Computed values

Formula & Symmetry & Case & Method & Result & experimental value \\
\hline
orthorhombic Sc₃GaN₄ & Cmmm, #65 & - & GGA-PBE & V/N 11.1 Å^3/atom & - \\
cubic cesium chloride & Pm3̄m, #221 & -4.5% biaxial strain in the (110) plane & AM05 & V/N 33.2 Å^3/atom & unstrained CsCl (Pm-3m): volume 35.04 Å³/atom (diffraction) \\
orthorhombic CoFe₂ & Fmmm, #69 & -3% biaxial strain in the (001) plane & GGA-PBEsol & density of states within about 0.2 eV of the Fermi energy 0.785 states/eV per atom; mean magnitude of the group velocity on the Fermi surface 3.638 10⁵ m/s; spin polarization around the Fermi energy -32.30 %; maximum atom-resolved spin moment 2.450 Bohr magnetons & - \\
orthorhombic TaMo₂ & Fmmm, #69 & -0.75% biaxial strain in the (001) plane & GGA-PBE & V/N 16.4 Å^3/atom & - \\